DFT results

Experimentally, unstrained PbSe (Fm-3m) has a volume of 28.45 Å³/atom (120 K, diffraction). We ran GGA-PBEsol on clausthalite (PbSe) (uniaxial [111] strain of -2.4%) and found that its volume is 28 Å³/atom.

We ran HSE on rhombohedral NiCd₂Zn₃O₆ (No. 146) and found that its formation energy is -1.3 eV/atom.

When orthorhombic HfSi₂GeO₈ (No. 65) is calculated with r²SCAN, the electron effective mass is 0.49 m_e.

When cubic Rb₂SnBr₆ is calculated with PET-OMat-S (machine-learned potential), the volume is 37 Å³/atom.

When tetragonal Ga₄BAs₅ (No. 119) (uniaxial [100] strain of -1%) is calculated with HSE (remark: without LO-TO splitting), the highest zone-center phonon is 591 cm-1.

When tetragonal MnCo₂Ga₃ (No. 123) (-1.2% (110) biaxial strain) is calculated with PET-OMat-S (machine-learned potential) (remark: without LO-TO splitting), the highest zone-center phonon is 255 cm-1.

When tetragonal Zr₂TiNi (No. 123) is calculated with DFT-LDA, the volume is 17 Å³/atom.

When MgZnHf4In6 (C2/m) is calculated with GGA-PBEsol, the volume is 20 Å³/atom.

When Co2Ni3Ru3 (Immm) is calculated with DFT-LDA (remark: doubtful: it includes the strain energy of another functional's geometry), the formation energy is 0.2 eV/atom.

When tetragonal V₂RhPt (No. 123) is calculated with DFT-LDA, the volume is 13 Å³/atom.

We ran r²SCAN on SnGe3S2Se2 (R3m) (-1.5% biaxial strain in the (0001) plane) (remark: doubtful: it relaxed to a cell whose proportions differ from the given one's by over 8%) and found that its computed band gap is 0.0 eV.

When tetragonal ordered NaMgAs₀.₅Sb₀.₅ (No. 99) is calculated with GGA-PBEsol, the volume is 25 Å³/atom.